We ran vdW-DF-cx on Lu substituting for Ru in modified-fluorite RuO2 (1 out of 8) and found that its mean density of states in a window of roughly ±0.4 eV centred on EF is 0.602 states/eV per atom.
We ran LDA+U on a monoclinic V3CaO8(110) slab (space group C2/m, no. 12) (film thickness 4.7 Å) (remark: doubtful: it includes the strain energy of another functional's geometry) and found that its specific surface energy is 0.5 J/m².
When Y2Ni8InSnAl4 (space group C2/m) is calculated with DFT (PBEsol), the bulk elastic modulus is 101 GPa.
We ran DFT (PBEsol) on hexagonal PtSrAs (space group P-6m2, no. 187) and found that its formation energy from the elements is -1.0 eV/atom.
We ran HSE06 hybrid DFT on Ti substituting for Zr (6-fold site) in monoclinic FeZr10Sb5 (space group C2, no. 5) (1 out of 20) and found that its mean density of states in a window of roughly ±0.4 eV centred on EF is 0.523 states/eV per atom and its maximum site-projected spin moment is 3.179 Bohr magnetons.
When a neutral Se interstitial in BaAl4Se7 (space group Pc) (24-atom cell) is calculated with HSE06 hybrid DFT, the max. displacement of host atoms is 0.716 angstrom.
We ran vdW-DF2 on the (100) surface of Mg3Pb4Se7 (space group C2/m) (8.3 Å film) and found that its EA is 4.4 eV.
We ran r2SCAN meta-GGA on CuAl2-type Cr2B and found that its atomic volume is 9 Å3/atom. When it is measured, the volume is 9.67 Å³/atom (diffraction).
We ran DFT (PBEsol) on the (100) surface of Y5PtSe4 (space group I4/mmm) (8.0 Å film) and found that its specific surface energy is 1.1 J/m².
When neutral S on the Ni site (site 2 of 2) in orthorhombic Ni3Cs2S4 (space group Fmmm, no. 69) (36 atoms per supercell, pure elements as reference) is calculated with DFT (PBEsol), the formation energy E_f is 1.9 eV.
When Ge substituting for P in WZ InP (1 out of 18) is calculated with SevenNet-l3i5 (machine-learned potential), the ΔE_sub is 0.8 eV.
When a (100) surface slab of Sn2InNi2 (thickness ≈ 9 Å, indexed as {100} in the underlying tetragonal cell, Si substituted for the outermost Sn) is calculated with WC, the mean density of states in a window of roughly ±0.2 eV centred on EF is 0.549 states/eV per atom.
When Zn substituting for Al in rhombohedral AlCoIrTa (space group R3m, no. 160) (1 out of 8) is calculated with PBEsol+DMFT, the largest persistent d-electron local moment in the paramagnet is 1.547 Bohr magnetons and the instantaneous d-shell moment (maximum over sites) is 1.864 Bohr magnetons.
We ran rMGGAC on orthorhombic Au4CsRbAsP (space group F222, no. 22) and found that its computed bandgap energy is 1.3 eV.
When a 2D slab of CdVI4 is calculated with HSEsol, the EA is 4.0 eV.
When orthorhombic AlCo4RuSi4 (space group Amm2, no. 38) is calculated with r2SCAN meta-GGA, the net spin moment is 0.3 μB/atom.
When Au4Mg2SiGeS6Se2 (space group Cm) is calculated with PET-MAD-S 1.6 (machine-learned potential), the G_VRH is 16.92 GPa, the E_VRH is 44.78 GPa, the highest phonon frequency at q = 0 for the cell used in the calculation is 490.4 cm^-1, the mixing enthalpy with respect to Cm Au2MgSiS3Se and Cm Au2MgGeS3Se is 0.912 meV/atom, the Hill-averaged Poisson ratio is 0.323 and the polycrystalline longitudinal sound velocity is 3.300 km/s.
When trigonal Ta3KRb2O9 (space group P3m1, no. 156) is calculated with DFT-LDA, the atomic volume is 13 Å3/atom.
We ran r²SCAN+SOC on a tetragonal Pd4Pt5Rh(110) slab (space group P4/mmm, no. 123) (film thickness 3.9 Å) and found that its computed bandgap energy is 0.0 eV.
When a trigonal Y2Mg4Ca3(11-20) slab (space group P-3m1, no. 164) (film thickness 11.0 Å) is calculated with MS-B86bl (remark: doubtful: it includes the strain energy of another functional's geometry), the specific surface energy is 0.7 J/m².
When Si substituting for Ge in monoclinic Ag2GeTe3 (space group Cc, no. 9) (1 out of 6) is calculated with r2SCAN meta-GGA, the ΔE_sub is -0.1 eV.
When F substituting for O (6-fold site) in monoclinic BiLi3O4 (space group P2/c, no. 13) (4.17% F substitution) is calculated with DFT (PBEsol), the total magnetic moment per cell is 0.984 Bohr magnetons and the maximum site-projected spin moment is 0.202 Bohr magnetons.
When the (110) surface of TiB (space group Pnma) (5.4 Å film) is calculated with DFT (PBEsol), the mean density of states in a window of roughly ±0.2 eV centred on EF is 0.812 states/eV per atom.
We ran r2SCAN meta-GGA on a rhombohedral Zn5Se3Te2(11-20) slab (space group R3m, no. 160) (film thickness 4.1 Å) and found that its computed bandgap energy is 2.9 eV.